Simulation summary

crystal & symmetry & system & method & remark & result & experiment \\
\hline
SrCaMgAsBi & Cmc21 & on the lattice of SrCaMgAsSb & HSE06 hybrid DFT & - & theoretical band gap 1.42 eV & - \\
Lu2AsBi & R-3m & +2.4% biaxial strain in the (0001) plane, other dimensions held & DFT (PBEsol) & - & density of states within about 0.2 eV of the Fermi level 0.179 states/eV per atom; mean Fermi velocity 6.834 10⁵ m/s; energy relative to the unstrained cell 14.01 meV/atom; mean in-plane stress, positive in tension 3.539 GPa & - \\
NbW$_3$ & Pm-3n, No. 223 & - & MS-B86bl & - & volume 16.6 Å³/atom & - \\
HfPdZr$_2$ & P4/mmm, No. 123 & - & DFT-LDA & - & theoretical band gap 0.00 eV & - \\
ordered ScTe$_{0.5}$Se$_{1.5}$ & P1, No. 1 & - & HSE06 hybrid DFT & - & formation energy -1.47 eV/atom & - \\
beta-O$_2$Pt & - & uniaxial [001] strain of -3% & WC & without LO-TO splitting & highest zone-center phonon frequency 708 cm-1 & unstrained O2Pt (α, P-3m1): highest zone-centre phonon = 560 cm⁻¹ (Eg, highest of Raman-active modes only, Raman scattering) \\
Fe2GaGe & Fm-3m & - & HSE06 hybrid DFT & - & lowest optical phonon at the zone centre (negative if imaginary) 236.2 cm⁻¹ & - \\
ordered HgSe$_{0.25}$S$_{0.75}$ & Amm2, No. 38 & - & PET-OMat-S (machine-learned potential) & - & formation energy -0.12 eV/atom & - \\
PtPdCo3Ni & R3m & - & PET-OMat-S (machine-learned potential) & - & shear modulus (Hill average) 69.87 GPa; Young's modulus (Hill average) 185.3 GPa; highest zone-centre vibration of the computed cell 370.4 cm⁻¹; Poisson's ratio (Hill average) 0.326; longitudinal speed of sound in a polycrystal 4.776 km/s; transverse speed of sound in a polycrystal 2.427 km/s & - \\
AgBa$_2$CuGe$_6$ & Amm2, No. 38 & - & DFT (PBEsol) & - & formation energy -0.42 eV/atom & - \\
B2 BrCs & - & - & PET-OMAD-S (machine-learned potential) & without LO-TO splitting & highest zone-center phonon frequency 67 cm-1 & highest zone-centre phonon = 76.39 cm⁻¹ (measured phonon dispersion) \\
Al$_3$GeRu$_4$ & P4/mmm, No. 123 & - & HSE06 hybrid DFT & - & density of states within about 0.2 eV of the Fermi level 0.443 states/eV per atom & - \\
In4GaAs3Sb2 & R3m & +1.5% biaxial strain in the (11-20) plane, other dimensions held & DFT (PBEsol) & - & energy relative to the unstrained cell 4.734 meV/atom; mean in-plane stress, positive in tension 1.661 GPa & - \\
Al$_3$Sc$_2$Zn & R-3m, No. 166 & - & PET-OMat-S (machine-learned potential) & - & shear modulus (Hill average) 65.57 GPa; Young's modulus (Hill average) 156.0 GPa; elastic constant C11 171.5 GPa; elastic constant C12 36.32 GPa; elastic constant C13 41.61 GPa; elastic constant C33 171.9 GPa & - \\
Ca2AuMg & P4/mmm & - & DFT-LDA & without LO-TO splitting & highest zone-center phonon frequency 268 cm-1 & - \\
Al$_4$As$_3$GaN$_2$ & R3m, No. 160 & - & HSE06 hybrid DFT & - & theoretical band gap 0.00 eV & - \\
Cu$_2$In$_2$S$_2$Se$_3$Zn & Cm, No. 8 & - & SevenNet-0 (machine-learned potential) & - & bulk modulus 53 GPa & - \\
ordered SrBr$_{1.75}$Cl$_{0.25}$ & Pm, No. 6 & - & DD-RSH-CAM & - & theoretical band gap 7.40 eV & - \\
Cs$_3$Pd$_2$RbSe$_2$Te$_2$ & P1, No. 1 & - & DFT-LDA & doubtful: it includes the strain energy of another functional's geometry & formation energy -0.85 eV/atom & - \\
AuBr3 & R-3m & - & r2SCAN meta-GGA & - & lowest optical phonon at the zone centre (negative if imaginary) -55.20 cm⁻¹ & - \\
Hf$_2$MoN$_6$Ti$_3$ & P-3m1, No. 164 & - & BEEF-vdW & - & density of states within about 0.4 eV of the Fermi level 0.518 states/eV per atom & - \\
FeOSe$_2$Y & C2/m, No. 12 & - & DFT (PBEsol) & - & density 6.665 g/cm³; mean distance to the nearest neighbour 2.217 Å; lattice constant a 11.00 Å; lattice constant b 3.715 Å; lattice constant c 7.780 Å; β of the conventional cell 92.68 ° & - \\
AgCuIn$_2$Se$_4$ & I-4, No. 82 & pressure: 4 GPa & DFT (PBEsol) & without LO-TO splitting & highest zone-center phonon frequency 232 cm-1 & - \\
Au$_2$NiPdSb$_8$ & I4/mmm, No. 139 & - & DFT (PBEsol) & without LO-TO splitting & highest zone-center phonon frequency 148 cm-1 & - \\